First-principles data

Compound & Space group & System & experimental value & Method & Remark & Result \\
\hline
Al1 Au1 Te2 & P3m1 & (0001) in-plane biaxial strain of -2.4% & - & PBEsol & - & volume 29 Å³/atom \\
S4 Se2 Sn3 & - & 2D form & - & SevenNet-0 (machine-learned potential) & - & formation energy -0.4 eV/atom \\
Ag1 Au2 Sn1 & Amm2 & - & - & PBE & - & density of states within about 0.2 eV of the Fermi level 0.286 states/eV per atom \\
Ge1 O4 Sn3 & Cm & - & - & r2SCAN & doubtful: it includes the strain energy of another functional's geometry & formation energy -1.2 eV/atom \\
C1 Hf1 N1 V1 & P4/mmm & - & - & PBEsol & - & lowest optical phonon at the zone centre (negative if imaginary) 104.5 cm⁻¹ \\
Ge4 Si3 Sn1 & Cm & (001) in-plane biaxial strain of -0.8% & - & PET-MAD-S 1.6 (machine-learned potential) & - & volume 23 Å³/atom \\
C6 Si5 Ta1 & P3m1 & - & - & PET-OMat-S (machine-learned potential) & - & lowest optical phonon at the zone centre (negative if imaginary) 73.29 cm⁻¹ \\
S3 Se5 Zr4 & Cm & - & - & rev-vdW-DF2 & - & volume 24 Å³/atom \\
trigonal selenium & P3$_2$21 & - & volume 26.10 Å³/atom (diffraction) & PBEsol+D3(BJ) & - & volume 22 Å³/atom \\
Al1 Ga1 O3 & R3c & (0001) in-plane biaxial strain of -1.5% & Al1 Ga1 O3 (alloy, R-3c): band gap 6.45 eV (film, XPS energy-loss onset) & r2SCAN & - & computed smallest direct gap 4.963 eV \\
Al2 La1 O6 Y1 & I$\bar{4}$2m & under 3 GPa & - & LDA & - & computed band gap 3.6 eV \\
O4 Si1 Sn1 & Pmma & - & - & LDA & - & volume 22 Å³/atom \\
Cu1 Fe1 O6 Sn2 & R3 & - & - & rigid-ion Morse (force field) & - & lowest optical phonon at the zone centre (negative if imaginary) 79.92 cm⁻¹ \\
H2 In1 O4 Ti1 & Pm & - & - & PBE & - & formation energy -1.7 eV/atom \\
Cd1 Te2 Zn1 & R3m & (0001) in-plane biaxial strain of +2% & - & GLLB-SC & - & mean electron effective mass 0.08 m_e \\
cesium tin fluoride (CsSnF$_3$) & Pm$\bar{3}$m & - & - & PBE+SOC & - & bulk modulus 41 GPa \\
SiCO4 & C2 & at 7.5 GPa & - & HSE06 & - & computed smallest direct gap 6.867 eV \\
ScPdSb & F-43m & on the lattice of ScNiSb & - & GW (G₀W₀@PBEsol) & - & computed band gap 0.5 eV \\
TaW & Cmme & -1% biaxial strain in the (100) plane & - & PBEsol & - & density of states within about 0.2 eV of the Fermi level 0.678 states/eV per atom; mean Fermi velocity 6.031 10⁵ m/s; energy relative to the unstrained cell 3.834 meV/atom; mean in-plane stress, positive in tension -3.909 GPa \\
O2 Pb1 Zn1 & P4/nmm & (001) in-plane biaxial strain of +2% & - & PBEsol & - & energy relative to the unstrained cell 8.645 meV/atom; mean in-plane stress, positive in tension 4.068 GPa \\
Ge1 Si3 Zr2 & C2 & - & - & PBEsol & - & volume 17 Å³/atom \\
PdBr2 & - & sheet & - & WC & - & density of states within about 0.2 eV of the Fermi level 1.979 states/eV per atom \\
KLiSnN2 & P-4m2 & +1% biaxial strain in the (100) plane & - & PET-OMat-S (machine-learned potential) & without LO-TO splitting & highest zone-center phonon frequency 524 cm-1 \\
Cu1 In2 O6 Sn1 & P$\bar{6}$m2 & under 20 GPa & - & HSE06 & - & net magnetic moment 0.1 μB/atom \\